With HSE06, we obtain for RbLiTe$_2$ (space group P6$_3$/mmc) a theoretical smallest direct gap of 0.762 eV.
With PBE, we obtain for GeSiO$_4$ (space group Cc) (+0.8% biaxial strain parallel to (001)) a theoretical smallest direct gap of 4.139 eV.
Calculations on ScAlN$_2$ (space group P4/mmm) (-1.2% biaxial strain parallel to (100)) with HSE06 yield a theoretical smallest direct gap of 1.715 eV.
Calculations on SnZrSi2O8 (space group I-4m2) (on the lattice of SnGeSi2O8) with HSE06 yield a theoretical smallest direct gap of 5.645 eV.
In experiments on ZnTe (F-43m), the band gap is 2.39 eV (2 K). With PBEsol, we obtain for zinc telluride (space group P6$_4$22) a theoretical smallest direct gap of 0.238 eV.
Calculations on Sc$_3$AlN$_4$ (space group Pm$\bar{3}$m) with WC yield a theoretical smallest direct gap of 0.316 eV.
Calculations on SnCSi$_2$O$_8$ (space group P3m1) with PBEsol yield a theoretical smallest direct gap of 2.672 eV.
With PBE, we obtain for Ca$_2$CdZn$_2$O$_5$ (space group R3m) a theoretical smallest direct gap of 0.991 eV.
Calculations on HfZr3O8 (space group I-42m) (+1.6% biaxial strain in the (110) plane) with PBEsol yield a theoretical smallest direct gap of 4.137 eV.
With GW (G0W0@PBE), we obtain for YSc$_2$InN$_4$ (space group P2/m) (ε_[001] = +1%, uniaxial) a theoretical smallest direct gap of 1.486 eV.
Calculations on tetragonal PTO (space group P4mm) (ε_[110] = -1.6%, uniaxial) with optB88-vdW yield a theoretical smallest direct gap of 2.529 eV.
With SCAN, we obtain for Hf$_2$SnGeO$_8$ (space group Cmmm) (+1% biaxial strain in (001), no Poisson relaxation) a theoretical smallest direct gap of 2.423 eV.
With PBE, we obtain for Rb$_4$PtPdF$_{12}$ (space group R$\bar{3}$m) (P = 6 GPa) a theoretical smallest direct gap of 1.624 eV.
Calculations on PbSiP$_2$ (space group R3m) with HSE06 yield a theoretical smallest direct gap of 1.565 eV.
With PBEsol, we obtain for ScInGaN$_3$ (space group P3m1) (ε_[1$\bar{1}$00] = +0.75%, uniaxial) a theoretical smallest direct gap of 0.856 eV.
Calculations on KBiHf2O6 (space group Pmm2) (+3% uniaxial strain along [100]) with HSE06@PBE yield a theoretical smallest direct gap of 4.772 eV.
Calculations on 1T-PtS2 (space group P-3m1) with HSE06 yield a theoretical smallest direct gap of 1.600 eV.
Calculations on CsLiGe2 (space group Imm2) with r2SCAN+D3(BJ) yield a theoretical smallest direct gap of 0.709 eV.
With HSE06, we obtain for Zn$_4$Se$_3$Te (space group P3m1) a theoretical smallest direct gap of 1.526 eV.
Calculations on MgSnO$_2$ (space group P3m1) with HSE06@PBE yield a theoretical smallest direct gap of 1.687 eV.
With HSE06@PBE, we obtain for Hg$_4$SnGeSe$_8$ (space group C2) (ε_[010] = +2.4%, uniaxial) a theoretical smallest direct gap of 0.987 eV.
Calculations on InGaAl2O6 (space group R3) (-0.5% biaxial strain in the (0001) plane) with PBE+D3(BJ) yield a theoretical smallest direct gap of 2.924 eV.
In the lab, Mg2SiO4 (forsterite, Pnma) shows a band gap of 8.4 eV (single crystal). Calculations on magnesium orthosilicate (space group I$\bar{4}$2d) with HSE06@PBE yield a theoretical smallest direct gap of 5.951 eV.
Calculations on PZT 50/50 (space group Amm2) (-1.5% biaxial strain parallel to (001)) with LDA yield a theoretical smallest direct gap of 2.159 eV.